Calculated properties

formula & space group & theory & volume [Å³ per atom] & experimental value \\
\hline
tetragonal intermetallic NdRhIn5 & P4/mmm & r2SCAN meta-GGA & 23.5 & - \\
tetragonal intermetallic Y3RuCu2 & P4/mmm & r2SCAN meta-GGA & 20.4 & - \\
orthorhombic strontium protactinium sulfide (SrPaS3) & Pnma & r2SCAN meta-GGA & 24.9 & - \\
CsRbNaAs & P-3m1 & r2SCAN+rVV10 & 37.1 & - \\
Ga2Te2BrCl & Cm & r2SCAN+rVV10 & 31.6 & - \\
C9H7ClN2S2 & P21 & r2SCAN+rVV10 & 11.9 & volume = 12.81 Å³/atom (298 K, diffraction) \\
EuAg & Pnma & r2SCAN meta-GGA & 28.9 & volume = 29.95 Å³/atom (diffraction) \\
Cs2KSn2Br7 & I4/mmm & r2SCAN+rVV10 & 40.1 & - \\
monoclinic lanthanum aluminum germanide (La2AlGe2) & C2/m & r2SCAN meta-GGA & 25.5 & - \\
orthorhombic calcium dioxide & Cmcm & r2SCAN meta-GGA & 14.0 & - \\
monoclinic intermetallic BaSr4Ni & C2/c & r2SCAN meta-GGA & 48.1 & - \\
tetragonal scandium iridium zinc silicide (Sc2Ir5ZnSi2) & P4/mbm & r2SCAN meta-GGA & 15.0 & - \\
monoclinic intermetallic Mg3Au4Al7 & C2/m & r2SCAN meta-GGA & 17.8 & - \\
orthorhombic Na5MoO4N & Cmcm & r2SCAN meta-GGA & 13.6 & - \\
PtIn3Ga3Ge2 & P-62m & r2SCAN meta-GGA & 19.9 & - \\
AgCuSe4 & P2/c & r2SCAN meta-GGA & 22.4 & - \\
tetragonal intermetallic Sc2IrPd3Sn4 & P-4m2 & r2SCAN meta-GGA & 20.7 & - \\
Li4FeNbO6 & C2 & r2SCAN+U & 9.2 & - \\
rhombohedral potassium sodium iridium bromide (K2NaIrBr6) & R-3 & r2SCAN+rVV10 & 28.9 & - \\
Hf7Ni3 & P63mc & r2SCAN meta-GGA & 18.9 & - \\
hexagonal intermetallic SrPd3Tl2 & P6/mmm & r2SCAN meta-GGA & 21.9 & - \\
trigonal Sc2CBr2 & P-3m1 & r2SCAN+rVV10 & 19.9 & - \\
Ti3Rh5 & Cmmm & r2SCAN meta-GGA & 14.4 & Ti3Rh5 (Pbam): volume = 14.24 Å³/atom (diffraction) \\
monoclinic intermetallic La3Zn2Al4 & C2/m & r2SCAN meta-GGA & 24.4 & - \\